Al6IrNi4Ru (I4mm, tetragonal) by GGA-PBEsol (remark: without LO-TO splitting) → highest zone-center phonon frequency 392 cm⁻¹
AgH5Mg2 (Cmcm, orthorhombic) by vdW-DF2 → calculated smallest direct gap 1.569 eV
NbPt3 (Pm-3m, cubic), uniaxial strain ε = -1.5% along [001] by SOGGA → volume 15.2 Å³ per atom [experimental value: unstrained NbPt3 (P21/m): volume 15.35 Å³/atom (diffraction)]
Ca4GeNi4Si3 (R3, rhombohedral) by LDA → formation energy -0.61 eV per atom
Ni2SnSb (P-6m2), +1.5% biaxial strain in the (11-20) plane by r²SCAN → density of states within about 0.2 eV of the Fermi level 0.490 states/eV per atom, mean Fermi velocity 6.565 10⁵ m/s, energy relative to the unstrained cell 4.165 meV/atom, mean in-plane stress, positive in tension 2.581 GPa
MoB (I41/amd), -3% uniaxial strain along [001] by mBEEF → calculated band gap 0.00 eV [experimental value: unstrained MoB (α, I41/amd): band gap 0 eV (metallic, no gap)]
Co4CuMnSn2 (P4/mmm, tetragonal), biaxially strained by +1.5% in the (001) plane by WC → net magnetic moment 0.71 μB per atom
Cd2Mg5S4Se3 (R3m, rhombohedral) by MS1 → calculated band gap 1.89 eV
Se2TeZn3 (I-4m2, tetragonal), uniaxial strain ε = +3% along [100] by HSE06 → lattice constant c 17.18 Å, density 5.272 g/cm³, mean distance to the nearest neighbour 2.516 Å, shortest distance from Se to its first shell of neighbours 2.488 Å, longest distance from Se to its first shell of neighbours 2.516 Å, mean transverse strain -0.885 %
AlCr3N2 (P63/mmc, hexagonal) by GGA-PBEsol → lowest optical phonon at the zone centre (negative if imaginary) 62.76 cm⁻¹
BrI2Na3 (Imm2, orthorhombic) by HSE06+BSE → binding energy of the lowest direct exciton 0.841 eV, energy of the lowest bright exciton 3.973 eV, refractive index at 589 nm with excitons 1.853
Au3C6IrKN6 (P312, trigonal) by GGA-PBEsol → volume 17.9 Å³ per atom
BeMnS2 (I-42d, tetragonal), under 3 GPa by HSE06 → mean electron effective mass 0.81 electron masses
IrPtNi3Al5 (P4mm), +2.4% biaxial strain in the (001) plane, other dimensions held by r²SCAN → density of states within about 0.2 eV of the Fermi level 0.347 states/eV per atom, energy relative to the unstrained cell 17.73 meV/atom, mean in-plane stress, positive in tension 8.985 GPa
La2GaTe (Cmcm) by HSE06 → volume 31.3 Å³ per atom
AsS2 (P-3m1, trigonal) by HSE12s → density of states within about 0.2 eV of the Fermi level 0.366 states/eV per atom
Ni7W6 (R-3m, rhombohedral) by MEAM (force field) → lowest optical phonon at the zone centre (negative if imaginary) 168.5 cm⁻¹
RhRu7 (Fm-3m, cubic) by SevenNet-0 (machine-learned potential) → volume 14.0 Å³ per atom
Li2ReI6 (P-31m) by MGGAC (remark: not the ground state) → net magnetic moment 0.33 μB per atom
CuMoPdPt (F-43m, cubic) by EAM (force field) (remark: without LO-TO splitting) → highest zone-center phonon frequency 192 cm⁻¹
CsO8Sb2Ta (C2/m, monoclinic) by GGA-PBEsol → formation energy -1.78 eV per atom
Al5As4Sb (I-4, tetragonal), uniaxial strain ε = +0.75% along [001] by GGA-PBEsol (remark: doubtful) → mean electron effective mass 0.31 electron masses
Ca3NSb2Sc (Immm, orthorhombic) by GGA-PBEsol → volume 23.6 Å³ per atom
Ir2MoRu4W (Amm2, orthorhombic) by PET-OMat-S (machine-learned potential) → lowest optical phonon at the zone centre (negative if imaginary) 103.3 cm⁻¹